DFT results

formula; symmetry; case; theory; remark; volume [Å³/atom]; expt.
L10 PtMn; -; uniaxially strained by +3% along [001]; DFT-PBEsol; doubtful: the run may have ended in a false, metastable or unconverged electronic or spin state; 14.0; unstrained PtMn (P4/mmm): volume 14.66 Å³/atom (diffraction)
Fe2CoPtNi8; Amm2, no. 38; uniaxially strained by -2.4% along [001]; EAM (force field); -; 11.0; -